Simulation summary

At the r2SCAN level, rhombohedral CoReF6 [R-3] shows a volume of 12.8 Å³/atom.

According to r2SCAN+U, NiV2Te2O10 [P-1] has a volume of 11.9 Å³/atom. In the lab, NiV2Te2O10 (P-1) shows a volume of 11.92 Å³/atom (293 K, diffraction).

According to r2SCAN+rVV10, tetragonal Cs2OsO4Cl2 [P-4m2] has a volume of 28.4 Å³/atom.

According to r2SCANh, trigonal Li2SiF6 (lithium hexafluorosilicate) [P312] has a volume of 9.6 Å³/atom.

According to r2SCAN, Na2Li2Si3O8 [I-4] has a volume of 11.5 Å³/atom.

According to r2SCAN, monoclinic LiLuO2 [C2/m] has a volume of 11.8 Å³/atom.

At the r2SCAN level, orthorhombic Be3O2F2 [Cmc21] shows a volume of 8.2 Å³/atom.

According to r2SCAN+rVV10, PtI2 [C2/m] has a volume of 33.6 Å³/atom.

According to r2SCAN, orthorhombic PbMoF5 [Amm2] has a volume of 19.5 Å³/atom.

At the r2SCAN level, hexagonal NaZn4Sb3 [P63/mmc] shows a volume of 24.8 Å³/atom. Experiment gives it a volume of 24.94 Å³/atom (295 K, diffraction).

At the PBE level, hexagonal TiPd2 [P6422] shows a volume of 15.5 Å³/atom.

According to r2SCAN+rVV10, tetragonal Mn2TlAsTe [P4/mmm] has a volume of 25.4 Å³/atom.